Computed values

## FeSi2C6P6 in P-31m, #162
r2SCAN+rVV10 results
K0: 36 GPa

## CoV7 in Pm-3, #200
mBEEF results
near-Fermi-level density of states (DOS, window half-width ≈ 0.2 eV): 1.146 states/eV per atom

## BeSnPAs in Cc
GGA-PBEsol results
Debye temperature (elastic): 379.9 K
hole effective mass (harmonic mean over directions): 0.192 m0

## BiIn2S4 in Imma, #74, ε_[010] = +3%, uniaxial
r2SCAN meta-GGA results
remark: doubtful: the average over energy may be far from the value at the Fermi level itself, and can even change the other way
near-Fermi-level density of states (DOS, window half-width ≈ 0.4 eV): 0.254 states/eV per atom

## ScNaTe2 in R-3m, #166
GGA-PBEsol results
ρ: 4.797 g cm⁻³
mean nearest-neighbor separation: 2.979 Å
cell parameter a: 4.167 Å
c lattice constant: 22.32 Å
average nearest-neighbor distance at the 6-coordinate Na site: 3.180 Å

## GaAlMg4O7 in P6_3/mmc, #194
SevenNet-0 (machine-learned potential) results
heat of formation: -2.52 eV/atom

## CrSi in P21/c, -1% uniaxial strain along [100]
MGGAC results
calculated energy band gap: 0.00 eV
lab value: unstrained CrSi (P213): band gap = 0 eV (metallic, no gap)

## CuMg2As2O8 in P-1, #2
WC results
maximum local spin moment: 0.617 μ_B

## TiW3Nb2C6 in P4mm, #99
r2SCAN meta-GGA results
calculated energy band gap: 0.00 eV

## CrVTi3N5 in R3m, #160
WC results
magnetic moment: 0.21 μ_B/atom

## BaMg6Ag2Au2 in Amm2
TM results
near-Fermi-level density of states (DOS, window half-width ≈ 0.4 eV): 0.517 states/eV per atom

## CsIF2 in R-3m, #166
r2SCAN meta-GGA results
remark: doubtful
hole effective mass (harmonic mean over directions): 2.115 m0

## InFeY3 in Pm-3m, #221
r2SCAN meta-GGA results
near-Fermi-level density of states (DOS, window half-width ≈ 0.2 eV): 0.798 states/eV per atom
Hill shear modulus: 28.17 GPa
Young's modulus (Voigt–Reuss–Hill average): 72.01 GPa
single-crystal elastic constant C11: 95.36 GPa
single-crystal elastic constant C12: 33.44 GPa
single-crystal elastic constant C44: 26.45 GPa

## D019 InNi3
HSE06 hybrid DFT results
near-Fermi-level density of states (DOS, window half-width ≈ 0.2 eV): 0.380 states/eV per atom
electron spin polarization in an energy window around EF: -34.86 %
maximum local spin moment: 0.669 μ_B

## In2IrBa in Cmcm, #63
MACE-MPA-0 (machine-learned potential) results
V/N: 26.8 Å³ per atom
lab value: volume = 25.71 Å³/atom (diffraction)

## InZr2N in P6_3/mmc, #194, ε_[0001] = +0.5%, uniaxial
HSE06 hybrid DFT results
near-Fermi-level density of states (DOS, window half-width ≈ 0.2 eV): 0.342 states/eV per atom
energy difference ΔE with respect to the unstrained lattice: 0.251 meV per atom
uniaxial tensile stress (negative in compression): 0.812 GPa

## Zr2SrBaO6 in Amm2, #38, biaxial ε∥ = -2%, (100) plane
mBJ results
calculated energy band gap: 4.28 eV

## InCuMg2Se4 in P1, #1, ordering with P1 symmetry, 50% of pairs unlike
GGA-PBEsol results
remark: doubtful: the gap is so narrow that the bands may be crossed or inverted
calculated energy band gap: 0.05 eV

## GeS2 in P42/nmc, at 2 GPa
rVV10 results
V/N: 21.5 Å³ per atom
lab value: GeS2 (I-42d) at ambient pressure: volume = 22.88 Å³/atom (diffraction)

## C4Br4S3 in P-1, #2, under 2 GPa pressure
DD-r2SCANH results
calculated smallest direct gap: 3.194 eV

## barium manganese tungstate in I4/mmm, #139
PBEsol+DMFT results
remark: not the ground state
largest persistent d-electron local moment in the paramagnet: 4.777 μ_B
largest unscreened (instantaneous) d-shell local moment: 4.799 μ_B

## Pt8Sn in I4/mmm, -1.6% biaxial strain in the (110) plane
PET-OMat-S (machine-learned potential) results
energy difference ΔE with respect to the unstrained lattice: 2.980 meV per atom
mean biaxial stress (tension positive): -2.204 GPa

## HgZnSe2 in P-4m2, #115
Stillinger-Weber (force field) results
remark: without LO-TO splitting
maximum zone-center phonon frequency (no LO-TO splitting): 320 cm^-1

## copper cadmium tin selenide in Pmm2, #25
PET-OMat-S (machine-learned potential) results
ΔE relative to the I-42m configuration: 26.90 meV per atom